How well do first-principles methods describe ulexite (NaCaB5O6(OH)6·5H2O)?

### Density
| source | value | notes |
|---|---|---|
| r2SCAN+rVV10 | 2.05 g/cm³ | calculated |
| measured | 1.95 g/cm³ | ulexite, from specific gravity |

### Volume
| source | value | notes |
|---|---|---|
| DFT (r2SCAN) | 8.36 Å³/atom | calculated |
| revTPSS | 8.72 Å³/atom | calculated |
| AM05 | 8.41 Å³/atom | calculated |
| HSE06+D3 | 8.25 Å³/atom | calculated |
| DFT (PBE) | 8.77 Å³/atom | calculated |
| DFT (PBEsol) | 8.19 Å³/atom | calculated |
| DFT-LDA | 7.68 Å³/atom | calculated |
| r2SCAN+rVV10 | 8.19 Å³/atom | calculated |
| r2SCAN+D3 | 8.22 Å³/atom | calculated |
| r2SCAN+rVV10, at 300 K with vibrations | 8.37 Å³/atom | calculated |
| rVV10 | 8.43 Å³/atom | calculated |
| PBE0 | 8.57 Å³/atom | calculated |
| BEEF-vdW | 9.13 Å³/atom | calculated |
| HSEsol | 8.16 Å³/atom | calculated |
| measured | 8.61 Å³/atom | diffraction |